Simulation summary

At the DFT-LDA level, the (11-20) hexagonal RhSn surface (space group P63/mmc) (d_slab = 7.8 Å) shows a density of electronic states g(E) within roughly 0.2 eV on either side of the Fermi level of 0.393 states/eV per atom. At the r²SCAN level, SnGe (space group R3m) shows a unit-cell parameter a of 4.334 angstrom and a c lattice constant of 42.49 angstrom. At the MS-PBEl level, trigonal BaMgBiH (space group P3m1) shows a hole effective mass (harmonic mean over directions) of 0.328 m_0. According to HSE, Ga substituting for Ca in Ca2Ru2O7 (space group I41/amd) (1 in 8) has a density of electronic states g(E) within roughly 0.4 eV on either side of the Fermi level of 0.365 states/eV per atom. According to GGA-PBEsol, a (10-10) film of Sr2Pt3Zn6 (about 13 Å thick (on the ordered crystal's own axes), with Ag for the outermost Pt) has a density of electronic states g(E) within roughly 0.2 eV on either side of the Fermi level of 0.424 states/eV per atom. According to HISS, the (100) surface of YScAg4 (space group Cmmm) (5.1 Å film) (remark: doubtful: it includes the strain energy of another functional's geometry) has a surface energy per unit area of 1.06 J/m^2. According to r2SCAN+D4, orthorhombic La2OS2 (space group Cmc21) has a hole effective mass (harmonic mean over directions) of 1.365 m_0. According to GGA-PBEsol, a sulfur-on-oxygen substitution (site 4 of 4) in monoclinic Ti3VO8 (space group P2/m) (substituted fraction x = 1/32) has a substitution energy E_sub of 4.07 eV. According to OFR2, tetragonal YNi4Sb2 (space group P42/mnm) (remark: doubtful: it includes the strain energy of another functional's geometry) has a ΔH_f of -0.42 eV atom⁻¹. At the GGA-PBEsol level, the (11-20) rhombohedral V2ZnN surface (space group R-3m) (d_slab = 4.3 Å) shows a density of electronic states g(E) within roughly 0.2 eV on either side of the Fermi level of 0.816 states/eV per atom. At the optB88-vdW level, the (100) tetragonal CoPtNi2 surface (space group I4/mmm) (d_slab = 3.6 Å) shows a work function Φ of 5.05 eV. At the PET-OMAD-S (machine-learned potential) level, tetragonal MgZr2Rh (space group P4mm) shows a stiffness matrix element C44 of 59.77 GPa, a VRH Poisson's ratio of 0.275, a longitudinal sound velocity v_l (polycrystalline) of 4.722 km/s, an aggregate shear-wave velocity V_S of 2.629 km/s and a Debye temperature from elastic constants of 325.9 K. According to MACE-MPA-0 (machine-learned potential), rhombohedral Sc4Pt2AuAg (space group R-3m) has a mean atomic volume of 18.8 Å³ per atom. At the DFT-LDA level, the (110) monoclinic Ag5Zn2Ga4 surface (space group C2/m) (d_slab = 9.0 Å) shows a density of electronic states g(E) within roughly 0.2 eV on either side of the Fermi level of 0.303 states/eV per atom. At the SG4 level, the (101) tetragonal Pd5AgZn4 surface (space group P4/mmm) (d_slab = 11.4 Å) shows a density of electronic states g(E) within roughly 0.2 eV on either side of the Fermi level of 0.304 states/eV per atom. In experiments on MnV2O4 (Fd-3m), the ordered moment is 4.2 μB (for Mn, roughly, at 5 K, by neutron diffraction, on a powder). According to r²SCAN, tetragonal MnV2O4 (space group I41/amd) (remark: not the ground state) has a spin polarisation near the Fermi level of 99.25 % and a maximum site-projected spin moment of 4.153 μ_B. According to r²SCAN, a titanium-on-silicon substitution in Mn5Si3-type Y5Si3 (substituted fraction x = 1/12) (remark: doubtful) has a maximum site-projected spin moment of 2.033 μ_B. At the r²SCAN level, orthorhombic YLuNi2In4 (space group Amm2) shows an average distance from Lu to its 13 nearest neighbors of 3.226 angstrom. At the r²SCAN level, a gallium-on-zinc substitution in monoclinic Ca2MgZnBi4 (space group C2) (substituted fraction x = 1/4) shows a density of electronic states g(E) within roughly 0.4 eV on either side of the Fermi level of 0.209 states/eV per atom. According to HSE, a neutral germanium antisite on the arsenic site (5-fold site) in tetragonal La2Ir4GeAs3 (space group P-4m2) (30-atom host supercell, chemical potentials taken from the elemental phases) (remark: doubtful: it includes the strain energy of another functional's geometry) has a formation energy of -0.04 eV. According to r²SCAN, a neutral missing antimony atom in hexagonal Ti4N2PSb (space group P-6m2) (32-atom supercell) has a mean radial displacement of the defect's first coordination shell (positive outward) of 0.003 angstrom and a maximum displacement of a host atom from its unrelaxed position of 0.030 angstrom. According to GGA-PBEsol, tetragonal CaNi4Si2 (space group I4/mcm) has a mean atomic volume of 13.2 Å³ per atom. At the r2SCAN+D3(BJ) level, monoclinic MgY8S4 (space group C2/m) shows a density of electronic states g(E) within roughly 0.4 eV on either side of the Fermi level of 0.713 states/eV per atom. According to PET-OMat-S (machine-learned potential), a neutral native antimony interstitial in tetragonal LiMnSb (space group P4/nmm) (24-atom host supercell, chemical potentials taken from the elemental phases) has a formation energy of 0.02 eV.